Ba₃SrO₃ in P4/nmm, #129 by r²SCAN -> largest atomic moment 0.06 μB, magnetisation 0.00 T, size of the spin polarisation at Fermi level 6 %, lead of parallel spins over the best other order 161 meV per magnetic atom
HfTa₂O₇ in Pnma, #62 by r²SCAN+rVV10 -> density 9.46 g/cm³, energy above competing phases 49 meV/atom, cohesive energy 7.63 eV/atom
BiCrBPTe₆ in R3, #146 by r²SCAN+rVV10 -> volume 29.0 Å³ per atom
MgFe₃P₂ in C2/m, #12 by a learned potential, on a structure that the potential relaxed and DFT didn't -> volume by a learned potential, on a structure that it relaxed and DFT didn't 12.72 Å³ per atom, formation energy by a learned potential, on a structure that it relaxed and DFT didn't -0.399 eV per atom, energy above rivals by a learned potential, on a structure that it relaxed and DFT didn't 108 meV per atom
RuRhAl₂ in P4/mmm, #123 by r²SCAN -> volume 13.2 Å³ per atom
Cu₂Se₃ in P3̄m1, #164 by r²SCAN+rVV10 -> volume 20.1 Å³ per atom
CuTaO₃ in R3̄c, #167 by r²SCAN -> net magnetic moment 0.00 μB per atom
Pd₅Se in C2/m, #12 by PBEsol+DMFT at 600 K with a fixed double counting -> magnetic ions' share of the states at the poorer edge of the gap by DMFT, taken as 0 if there is no gap or a wide band sets it 0.00 %
ZnO in I4̄3m, #217 by r²SCAN -> volume 14.9 Å³ per atom [measured: ZnO (P63mc): volume = 11.90 Å³/atom (293 K, diffraction)]
B₄C in Cm, #8 by diffusion Monte Carlo on cohesion (with LDA's fixed nodes, against r²SCAN) -> correction by diffusion Monte Carlo to the cohesive energy -0.12 eV per atom
Ba₂CrS₄ in Pnma, #62, double counting: following, bands: pbesol, kelvin: 600 by PBEsol+DMFT at 600 K, paramagnetic -> gap of the paramagnet by DMFT 0.3 eV, paramagnet's largest lasting local moment along one axis by DMFT 2.01 μB, largest instantaneous local moment along one axis by DMFT 2.49 μB
MgPtSn₂ in R3m, #160 by r²SCAN -> net magnetic moment 0.00 μB per atom
TiRu₂P₃ in Pmn2₁, #31 by r²SCAN+rVV10 -> density 6.71 g/cm³, energy above competing phases 74 meV/atom, cohesive energy 5.66 eV/atom, states at Fermi level 0.50 per eV per atom
BiPtO₂ in P2₁/m, #11 by a learned potential, on a structure that the potential relaxed and DFT didn't -> volume by a learned potential, on a structure that it relaxed and DFT didn't 15.33 Å³ per atom, formation energy by a learned potential, on a structure that it relaxed and DFT didn't -0.600 eV per atom, energy above rivals by a learned potential, on a structure that it relaxed and DFT didn't 272 meV per atom
YNi₂ in Cmcm, #63 by r²SCAN -> shear modulus 33 GPa, Young's modulus 91 GPa
Remeika phase Ca₃Rh₄Sn₁₃ by PBEsol+DMFT at 600 K with a fixed double counting -> magnetic ions' share of the states at the poorer edge of the gap by DMFT, taken as 0 if there is no gap or a wide band sets it 0.00 %
Ti₂NbO₅ in P4/mmm, #123 by r²SCAN+U -> formation energy -2.90 eV per atom
Fe₃Sb₂O₇Br in R3m, #160 by r²SCAN+U+rVV10 -> shear modulus 28 GPa, Young's modulus 71 GPa
AlGeBi in I4/mmm, #139 by r²SCAN+rVV10 -> formation energy 0.22 eV per atom
Zr₂SnO₅ in Cmcm, #63 by r²SCAN+rVV10 -> volume 15.3 Å³ per atom
V₃ZnN in R3̄m, #166 by r²SCAN -> bulk modulus 162 GPa
Li₂CrSi₄O₁₀ in P1̄, #2 by r²SCAN+U+rVV10 -> largest atomic moment 2.98 μB, magnetisation 0.00 T, lead of parallel spins over the best other order -1 meV per magnetic atom
AuSbS₃ in P1̄, #2 by r²SCAN+rVV10 -> calculated band gap 0.25 eV
LiSiBO₄ in Pc, #7 by DD-r²SCANH -> excess of the least direct gap over the band gap by DD-r2SCANH 0.15 eV
Cr₃Zn₂N in P4₁32, #213, double counting: fixed, bands: pbesol, kelvin: 600 by PBEsol+DMFT at 600 K with a fixed double counting, paramagnetic -> paramagnet's gap by DMFT 0.0 eV, mass enhancement by DMFT 1.92, electronic heat capacity coefficient γ by DMFT, per formula unit 24.5 mJ/(mol K²), paramagnet's largest lasting local moment along one axis by DMFT 0.90 μB, largest instantaneous local moment along one axis by DMFT 2.20 μB
Mn2Ir in I41/amd, (001) surface by r²SCAN -> work function 4.51 eV
Zr(HPO4)F2 in P2 by r²SCAN+rVV10 -> formation energy -2.88 eV per atom
Zr₂Ir₃Pt₃ in Pmmm, #47, (001) slab by GGA-PBEsol -> surface energy 2.75 J/m²
Cs₃PrN₂ in P1̄, #2 by r²SCAN -> density 2.72 g/cm³, energy above competing phases 94 meV/atom, states at Fermi level 0.37 per eV per atom
Ca₅Ni₉ in R3m, #160 by r²SCAN -> formation energy -0.09 eV per atom
TlIn₃Al₄Se₈ in P1̄, #2 by r²SCAN+rVV10 -> volume 25.5 Å³ per atom
TiCrB₄ in P6/mmm, #191 by r²SCAN -> formation energy -0.72 eV per atom